First-principles data

HfV2SiC4 in P3m1, at 8 GPa by PBEsol+DMFT → theoretical band gap 0.00 eV
LiPd₂ in Fd3̄m by DFT (LDA) → lowest optical phonon at the zone centre (negative if imaginary) 53.16 cm⁻¹
B2 yttrium antimonide by DFT-r2SCAN (remark: doubtful) → mean Fermi velocity 3.619 10⁵ m/s
Fe₃Al₂Ga in P3̄m1 by DFT-r2SCAN (remark: doubtful) → volume 12.6 Å³ per atom
Y₂SeO₅ in Aem2 by r2SCAN+rVV10 → electron effective mass 1.76 electron masses
CdGa4Sb4Se in Cm by B3LYP → theoretical smallest direct gap 0.915 eV
C3H20N4Se10 in Fmm2, on the lattice of C3H20N4S10 by r2SCAN+D3(BJ) (remark: doubtful) → hole mass (harmonic mean over directions) 2.091 m_e
zirconium disulfide (ZrS₂) in P6₃mc by GW (G₀W₀@HSE06) → theoretical band gap 2.19 eV; vs observed: ZrS2 (phase not stated): band gap = 1.68 eV (single crystal, 298 K, indirect, E perpendicular to c, optical transmission)
TiTaNbCo in F4̄3m by TM → density of states within about 0.2 eV of the Fermi level 1.040 states/eV per atom
WTiSi₂ in Pmn2₁ by DFT-r2SCAN → density of states within about 0.2 eV of the Fermi level 0.407 states/eV per atom
V2Ru in I4/mmm by DFT (LDA) → density of states within about 0.2 eV of the Fermi level 0.733 states/eV per atom, mean Fermi velocity 4.382 10⁵ m/s, shear modulus (Hill average) 118.3 GPa, Young's modulus (Hill average) 310.4 GPa, elastic constant C11 465.2 GPa, elastic constant C12 193.6 GPa
Li₂CaPH in Cmcm by DFT-r2SCAN → hole mass (harmonic mean over directions) 0.440 m_e
In₄SnSe₈ in R3m, under uniaxial strain of -1.5% in the [11̄00] direction by DFT-r2SCAN → energy relative to the unstrained cell 0.782 meV/atom, uniaxial stress, positive in tension -0.595 GPa
CaCuTe₂ in P4/mmm by DFT-PBEsol → density of states within about 0.2 eV of the Fermi level 0.572 states/eV per atom, mean Fermi velocity 4.621 10⁵ m/s
Ta₄MoSSe₉ in R3m, under biaxial strain of -1.2% in the (0001) plane by r2SCAN+rVV10 → density of states within about 0.4 eV of the Fermi level 0.502 states/eV per atom, energy relative to the unstrained cell 4.604 meV/atom, mean in-plane stress, positive in tension -2.849 GPa
Cd₂LaNi in Cmcm by PET-OMat-S (machine-learned potential) → volume 22.1 Å³ per atom
AgCuCoSn in Pmmm, +3% shear strain between [010] and [100] by DFT-PBEsol → density of states within about 0.2 eV of the Fermi level 0.641 states/eV per atom, mean Fermi velocity 3.658 10⁵ m/s, energy relative to the unstrained cell 3.729 meV/atom, shear stress 2.772 GPa
NaAgMnTe₂ in Cm, at 0.5 gigapascals by DFT-PBEsol → magnetic moment 0.00 μB per atom
Ga₆AlPSb₆ in Imm2 by PET-OMAD-S (machine-learned potential) → shear modulus (Hill average) 27.66 GPa, Young's modulus (Hill average) 70.44 GPa, Poisson's ratio (Hill average) 0.273, Vickers hardness (empirical estimate) 4.177 GPa, longitudinal speed of sound in a polycrystal 4.100 km/s, transverse speed of sound in a polycrystal 2.291 km/s
Re2GaC in P-6m2 by rSCAN → density of states within about 0.2 eV of the Fermi level 0.667 states/eV per atom, mean Fermi velocity 4.399 10⁵ m/s
RuGe₄ in P3₁21 by DFT-PBEsol → volume 17.1 Å³ per atom
YClAt₂ in R3m by TASK → hole mass (harmonic mean over directions) 0.672 m_e
MgMn2HfO6 in R3 by DFT-r2SCAN → volume 10.7 Å³ per atom
Li₄SnSiS₆ in P1, under uniaxial strain of +4.5% in the [100] direction by DFT-r2SCAN → onset of strong absorption (10 per μm) 3.025 eV, reflectance at 589 nm 16.05 %, refractive index at 589 nm 2.337, extinction coefficient at 589 nm 0.000, refractive index at 193 nm 2.414, extinction coefficient at 193 nm 1.230
Ni₇Zn₃ in C2/m by DFT-r2SCAN → density of states within about 0.2 eV of the Fermi level 0.676 states/eV per atom, spin polarisation near the Fermi level -47.38 %, largest spin moment on one atom 0.485 μB
alpha-magnesium chloride in R3̄m by rev-vdW-DF2 → theoretical band gap 5.41 eV; vs observed: band gap = 9.2 eV
ZrCd₂ in I4₁/amd, under biaxial strain of -2.25% in the (001) plane by DFT-r2SCAN → lattice constant a 4.274 Å, lattice constant c 27.63 Å, density 8.319 g/cm³, mean distance to the nearest neighbour 3.022 Å, shortest distance from Cd to its first shell of neighbours 3.022 Å, longest distance from Cd to its first shell of neighbours 3.166 Å
KYFeCl₆ in P312 by PET-OMat-S (machine-learned potential) → lowest optical phonon at the zone centre (negative if imaginary) 54.50 cm⁻¹
PbS in Amm2, +1.5% biaxial strain in the (001) plane by DFT-HSE06 → volume 33.6 Å³ per atom; vs observed: unstrained PbS (Fm-3m): volume = 25.91 Å³/atom (150 K, diffraction)
chromium ditelluride (CrTe₂) in Pnnm, under biaxial strain of -1% in the (001) plane by DFT-PBEsol (remark: not the ground state) → lattice constant a 5.480 Å, lattice constant b 6.450 Å, lattice constant c 3.883 Å, density 7.434 g/cm³, mean distance to the nearest neighbour 2.606 Å, shortest distance from Cr to its first shell of neighbours 2.606 Å
Mo3Ru3Ga2 in R3m by DFT-r2SCAN → formation energy -0.16 eV per atom
In₂GaAl₂Sb₅ in I4̄m2 by DFT-r2SCAN → lattice constant a 4.476 Å, lattice constant c 31.53 Å, density 5.058 g/cm³, mean distance to the nearest neighbour 2.724 Å